When Co2MnSn (Fm-3m) is measured, the ordered moment is 0.75 μB (L2_1, for Co) and the ordered moment is 3.6 μB (L2_1, for Mn).
Task: estimate the r2SCANh result for Heusler Co2MnSn.
Answer: spin contribution to the Co magnetic moment 1.64 μB and spin contribution to the Mn magnetic moment 3.91 μB

In experiments on Rh (Fm-3m), a = 3.804 Å (cF4).
Q: What does AM05 give for face-centered cubic elemental rhodium?
A: The length of lattice vector a is 3.773 Å.

Q: What does r2SCAN+rVV10 give for Sm2Mn3Sb4S12 (C2/m)?
A: The formation energy is -1.05 eV/atom.

Measurements on Cs2HgSe2 (Pbam) find a volume of 39.83 Å³/atom (100 K, diffraction).
Task: estimate the AM05 result for Cs2HgSe2 (Pbam).
Answer: volume per atom 42.3 A^3/atom

When BiTaO4 (Pnna) is measured, a = 5.638, b = 11.773, c = 4.961 Å (diffraction, on the paper's own axes).
Task: estimate the r2SCAN meta-GGA result for BiTaO4 (Pnna).
Answer: length of lattice vector a 5.658 Å, b lattice parameter 11.807 Å and c-axis length 4.985 Å

Task: estimate the revPBE result for Ce7Ni3 (P6_3mc).
Answer: formation energy -0.18 eV/atom

In experiments on LuNiC2 (monoclinic CDW superstructure, Cm), the Debye temperature is 500 K (single crystal, calorimetric, low temperature specific heat).
Q: What does r2SCAN0 give for LuNiC2 (Amm2)?
A: The Debye temperature θD is 523 K.

Experimentally, Ru (P63/mmc) has a longitudinal speed of sound of 6530 m/s (hcp, 293 K), a transverse speed of sound of 3740 m/s (hcp) and a Debye temperature of 600 K (hexagonal, approximate).
Task: estimate the RPBE result for hcp elemental ruthenium (P6_3/mmc).
Answer: longitudinal sound velocity 6.75 km/s, transverse sound speed cT 3.95 km/s and Debye temperature θD 541 K